{"compound": "rhombohedral BC₂N", "space_group": "R3m", "method": "r2SCANh", "calculated least direct gap [eV]": 5.69, "density [g/cm³]": 3.53, "energy above competing phases [meV/atom]": 175}
{"compound": "V2O5", "space_group": "Fdd2", "method": "r2SCAN+U", "volume [Å³/atom]": 18.2, "measured": "V2O5 (Pmmn): volume = 12.80 Å³/atom (292 K, diffraction)"}
{"compound": "orthorhombic Lu₃O₃BrCl₂", "space_group": "Pmmn", "method": "DFT (PBE)", "volume [Å³/atom]": 21.1}
{"compound": "rhombohedral NaUO₃(OH)", "space_group": "R3m", "method": "r2SCAN+rVV10", "density [g/cm³]": 6.88, "energy above competing phases [meV/atom]": 82, "cohesive energy [eV/atom]": 5.51}